Computed values

We ran HSE06 on Ba2PrInSe5 (Cmc21) (remark: 4f levels left out) and found that its theoretical E_g is 1.90 eV. We ran r²SCAN on PrPmV2O8 (No. 119) (remark: 4f levels left out) and found that its theoretical E_g is 3.38 eV. We ran HSE06 on Mn2CrVSe6 (No. 146) and found that its theoretical E_g is 0.00 eV. We ran HSE06 on BaMo3O10 (No. 14) and found that its theoretical E_g is 3.76 eV. We ran HSE06 on KBaMoF6 (No. 163) and found that its theoretical E_g is 4.14 eV. We ran HSE06 on NaC3H2O3N3·H2O (No. 2) and found that its theoretical E_g is 6.17 eV. Experiment gives NaC3H2O3N3·H2O (P-1) an optical gap of 5.06 eV (powder, UV/Vis absorption edge). We ran HSE06 on K2Co(HPO3)2·2H2O (C2/m) and found that its theoretical E_g is 5.01 eV. We ran HSE06 on CuMnSnSe4 (No. 74) and found that its theoretical E_g is 0.00 eV.